formula, symmetry, case, theory, remark, result, experiment
vacancy-ordered double perovskite SnRb2Cl6, -, -, GW (G0W0@PBE), -, calculated minimum vertical band gap 5.078 eV, "optical gap = 4.42 eV (powder, diffuse reflectance)"
ZrGeO4, Cmmm, -, HSE03, -, calculated minimum vertical band gap 2.824 eV, -
In2NAs, P3m1, -0.75% biaxial strain in the (0001) plane, PET-OMat-S (machine-learned potential), -, E_strain 0.808 meV per atom; half-trace of the in-plane stress tensor (compression negative) -0.774 GPa, -
HgCdTe2, P-4m2, -, PET-MAD-S 1.6 (machine-learned potential), -, minimum optical phonon frequency ω_min at the Γ point (imaginary modes negative) 19.07 1/cm, -
Sn2ScKO6, Amm2, -, r2SCAN0, -, calculated minimum vertical band gap 5.042 eV, -
GaAlIn4N6, Cm, -, PBE, -, volume 14 Å³ per atom, -
InAlPAs, R3m, "+1.6% biaxial strain in the (11-20) plane, other dimensions held", r²SCAN, doubtful: it includes the strain energy of another functional's geometry, E_strain 15.21 meV per atom, -
AlFeY2O6, P4/mmm, -, PET-OMat-S (machine-learned potential), without LO-TO splitting, top zone-centre optical mode 810 1/cm, -